* Co21Ga2B6 (Fm-3m, No. 225), at 4 GPa: r2SCAN lattice parameter a 10.34 Å, D_calc 8.667 g/cc, average nearest-neighbor distance ⟨d_NN⟩ 2.093 Å, shortest B–neighbor distance in the first coordination shell 2.036 Å, first-shell B bond distance (max.) 2.081 Å, volume change -1.629 %
* Ag3Mn3VS8 (R-3m, No. 166), under biaxial strain of +0.75% in the (0001) plane: PBEsol lattice parameter a 6.813 Å, c lattice constant 19.08 Å, D_calc 5.170 g/cc, average nearest-neighbor distance ⟨d_NN⟩ 2.440 Å, shortest V–neighbor distance in the first coordination shell 2.382 Å, first-shell V bond distance (max.) 2.382 Å
* C7H7NO3S (P-1): r2SCAN+D3(BJ) lattice parameter a 6.083 Å, b 7.687 Å, c lattice constant 7.950 Å, D_calc 1.663 g/cc, average nearest-neighbor distance ⟨d_NN⟩ 1.181 Å, shortest N–neighbor distance in the first coordination shell 1.225 Å; vs experiment: a = 6.152, b = 7.855, c = 7.994 Å (single crystal, 120 K, single-crystal X-ray diffraction, on the paper's own axes)
* Ba2ZnO3 (Immm, No. 71), under uniaxial strain of +2% in the [100] direction: HSE06 lattice parameter a 3.798 Å, b 4.240 Å, c lattice constant 13.20 Å, D_calc 6.064 g/cc, average nearest-neighbor distance ⟨d_NN⟩ 2.235 Å, first-shell Ba bond distance (max.) 2.846 Å
* IrCo5Ni4 (P3m1): r2SCAN lattice parameter a 2.540 Å, c lattice constant 20.12 Å, D_calc 10.65 g/cc, average nearest-neighbor distance ⟨d_NN⟩ 2.454 Å
* Rb2O8IBr (I-4m2, No. 119), at 5 GPa: HSE06 lattice parameter a 5.470 Å, c lattice constant 13.51 Å, D_calc 4.157 g/cc, average nearest-neighbor distance ⟨d_NN⟩ 1.861 Å, shortest Rb–neighbor distance in the first coordination shell 2.722 Å, first-shell Rb bond distance (max.) 3.178 Å
* PdPt5 (C2/m, No. 12), at 5 GPa: r2SCAN lattice parameter a 12.05 Å, b 2.763 Å, c lattice constant 5.539 Å, D_calc 20.00 g/cc, average nearest-neighbor distance ⟨d_NN⟩ 2.754 Å, shortest Pt–neighbor distance in the first coordination shell 2.749 Å
* ZrCo6Ge4Si2 (P-6m2, No. 187), under biaxial strain of +2% in the (0001) plane: r2SCAN lattice parameter a 5.074 Å, c lattice constant 7.515 Å, D_calc 7.843 g/cc, average nearest-neighbor distance ⟨d_NN⟩ 2.397 Å, shortest Zr–neighbor distance in the first coordination shell 2.561 Å, first-shell Zr bond distance (max.) 3.158 Å
* Au2Cu (Cmcm, No. 63), under biaxial strain of -1% in the (001) plane: r2SCAN lattice parameter a 3.614 Å, b 12.24 Å, c lattice constant 4.225 Å, D_calc 16.26 g/cc, average nearest-neighbor distance ⟨d_NN⟩ 2.652 Å, shortest Au–neighbor distance in the first coordination shell 2.645 Å
* Nb4Al3 (I4/mmm), -3% biaxial strain in the (001) plane: r2SCAN lattice parameter a 3.328 Å, c lattice constant 21.18 Å, D_calc 6.407 g/cc, average nearest-neighbor distance ⟨d_NN⟩ 2.753 Å, shortest Nb–neighbor distance in the first coordination shell 2.720 Å, first-shell Nb bond distance (max.) 3.328 Å
* NaTaO3 (Cmcm, No. 63): PBEsol lattice parameter a 7.738 Å, b 7.818 Å, c lattice constant 7.828 Å, D_calc 7.067 g/cc, average nearest-neighbor distance ⟨d_NN⟩ 2.078 Å; vs experiment: NaTaO3 (perovskite type, Pnma): density = 7.119 g/cm³ (X-ray cell volume)
* Ga4Al3P3Sb4 (R3m, No. 160): r2SCAN lattice parameter a 4.147 Å, c lattice constant 71.21 Å, D_calc 4.413 g/cc, average nearest-neighbor distance ⟨d_NN⟩ 2.474 Å, shortest Sb–neighbor distance in the first coordination shell 2.586 Å, first-shell Sb bond distance (max.) 2.673 Å
* Bi3InS6 (R3m), at 1.5 GPa: r2SCAN+D3(BJ) lattice parameter a 3.933 Å, c lattice constant 54.11 Å, D_calc 6.420 g/cc, average nearest-neighbor distance ⟨d_NN⟩ 2.704 Å, shortest In–neighbor distance in the first coordination shell 2.543 Å, first-shell In bond distance (max.) 2.824 Å
* CaPdSn4 (Cmcm, No. 63): r2SCAN lattice parameter a 4.476 Å, b 17.77 Å, c lattice constant 7.557 Å, D_calc 6.866 g/cc, average nearest-neighbor distance ⟨d_NN⟩ 2.891 Å
* Ti5TaRu6 (Cmmm, No. 65): r2SCAN lattice parameter a 4.368 Å, b 13.09 Å, c lattice constant 6.164 Å, D_calc 9.675 g/cc, average nearest-neighbor distance ⟨d_NN⟩ 2.660 Å, shortest Ru–neighbor distance in the first coordination shell 2.654 Å
* Ag2AsOF5 (Imm2), -2% biaxial strain in the (001) plane: HSE06 lattice parameter a 6.222 Å, b 7.690 Å, c lattice constant 6.619 Å, D_calc 4.212 g/cc, average nearest-neighbor distance ⟨d_NN⟩ 1.849 Å, shortest F–neighbor distance in the first coordination shell 1.765 Å
* C2H12B2N2 (P21/c, No. 14): r2SCAN+D3(BJ) lattice parameter a 4.487 Å, b 6.678 Å, D_calc 1.106 g/cc, average nearest-neighbor distance ⟨d_NN⟩ 1.111 Å, angle β between the conventional lattice vectors a and c 117.0 deg; vs experiment: a = 4.576, b = 6.811 Å (single crystal, 100 K, single-crystal diffraction, on the paper's own axes)
* Rh2Cu3 (R-3m, No. 166): r2SCAN lattice parameter a 2.630 Å, c lattice constant 31.46 Å, D_calc 10.48 g/cc, average nearest-neighbor distance ⟨d_NN⟩ 2.558 Å
* Zn3Ga2Se6 (R3): r2SCAN lattice parameter a 6.866 Å, c lattice constant 19.35 Å, D_calc 5.104 g/cc, average nearest-neighbor distance ⟨d_NN⟩ 2.408 Å, shortest Ga–neighbor distance in the first coordination shell 2.422 Å, first-shell Ga bond distance (max.) 2.445 Å
* Cs2BaSrTe2F2 (P4mm), at 4.5 GPa: HSE06 lattice parameter a 4.724 Å, c lattice constant 10.43 Å, D_calc 5.593 g/cc, average nearest-neighbor distance ⟨d_NN⟩ 2.995 Å, shortest Ba–neighbor distance in the first coordination shell 2.639 Å, first-shell Ba bond distance (max.) 2.639 Å
* AgTaO3 (C2/m, No. 12): r2SCAN lattice parameter a 10.36 Å, b 3.794 Å, c lattice constant 6.899 Å, D_calc 8.410 g/cc, average nearest-neighbor distance ⟨d_NN⟩ 1.983 Å, angle β between the conventional lattice vectors a and c 101.0 deg; vs experiment: AgTaO3 (perovskite type): density = 9.244 g/cm³ (X-ray cell volume)
* CSe2 (P42/mnm, No. 136), at 2 GPa: r2SCAN+rVV10 lattice parameter a 5.123 Å, c lattice constant 5.717 Å, D_calc 3.762 g/cc, average nearest-neighbor distance ⟨d_NN⟩ 1.687 Å, average distance from the Se site to the atoms in its nearest-neighbour shell 1.687 Å
* K2Ti4O9 (C2/m, No. 12), at 4 GPa: HSE06 lattice parameter a 17.88 Å, b 3.744 Å, c lattice constant 11.88 Å, D_calc 3.605 g/cc, average nearest-neighbor distance ⟨d_NN⟩ 1.923 Å, shortest Ti–neighbor distance in the first coordination shell 1.695 Å; vs experiment: K2Ti4O9 (C2/m): a = 18.25, b = 3.79, c = 12.01 Å (on the paper's own axes)
* Ti3Si5Ge (C2), -2.25% uniaxial strain along [100]: r2SCAN lattice parameter a 4.634 Å, b 8.247 Å, c lattice constant 6.612 Å, D_calc 4.687 g/cc, average nearest-neighbor distance ⟨d_NN⟩ 2.564 Å, shortest Si–neighbor distance in the first coordination shell 2.540 Å
* HgPbSe (P3m1): PBEsol (remark: doubtful) lattice parameter a 4.300 Å
* Sc3InAl2N6 (Amm2, No. 38), under uniaxial strain of -1.2% in the [010] direction: HSE06 lattice parameter a 4.438 Å, b 4.387 Å, c lattice constant 13.04 Å, D_calc 5.072 g/cc, average nearest-neighbor distance ⟨d_NN⟩ 2.088 Å, shortest N–neighbor distance in the first coordination shell 2.007 Å
* Cu3TaS3Te (R3m, No. 160): HSE06 lattice parameter a 8.183 Å, c lattice constant 9.438 Å, D_calc 5.419 g/cc, average nearest-neighbor distance ⟨d_NN⟩ 2.354 Å, shortest Te–neighbor distance in the first coordination shell 2.632 Å, first-shell Te bond distance (max.) 2.643 Å
* Pb9Sb8S21 (C2/c): HSE06 lattice parameter a 13.70 Å, b 12.08 Å, c lattice constant 25.80 Å, D_calc 5.634 g/cc, average nearest-neighbor distance ⟨d_NN⟩ 2.536 Å, angle β between the conventional lattice vectors a and c 104.1 deg; vs experiment: a = 13.627, b = 11.974, c = 24.589 Å (single crystal, single-crystal structure refinement, on the paper's own axes), density = 6.08 g/cm³ (semseyite)
* NiAs-type AuSn, under uniaxial strain of -0.75% in the [0001] direction: r2SCAN lattice parameter a 4.370 Å, c lattice constant 5.543 Å, D_calc 11.44 g/cc, average nearest-neighbor distance ⟨d_NN⟩ 2.825 Å, shortest Au–neighbor distance in the first coordination shell 2.771 Å, first-shell Au bond distance (max.) 2.878 Å; vs experiment: unstrained AuSn (NiAs (B8) type, P63/mmc): a = 4.323, c = 5.523 Å (powder, X-ray diffraction); unstrained AuSn (δ, NiAs type, P63/mmc): density = 11.74 g/cm³
* RaSrCaFeS6 (F-43m), spins ferromagnetic: PBEsol lattice parameter a 9.683 Å, D_calc 4.403 g/cc, average nearest-neighbor distance ⟨d_NN⟩ 2.507 Å
* theta-Al2O3 (C2/m, No. 12): HSE06 lattice parameter a 11.80 Å, b 2.910 Å, c lattice constant 5.616 Å, D_calc 3.621 g/cc, average nearest-neighbor distance ⟨d_NN⟩ 1.785 Å, angle β between the conventional lattice vectors a and c 104.1 deg; vs experiment: a = 11.86, c = 5.63 Å (powder, X-ray diffraction, on the paper's own axes), density = 3.56 g/cm³ (θ, monoclinic)
* KScIn2Br6 (R3), R3 order with 100% unlike pairs: HSE06 lattice parameter a 8.009 Å, c lattice constant 20.15 Å, D_calc 3.530 g/cc, average nearest-neighbor distance ⟨d_NN⟩ 2.843 Å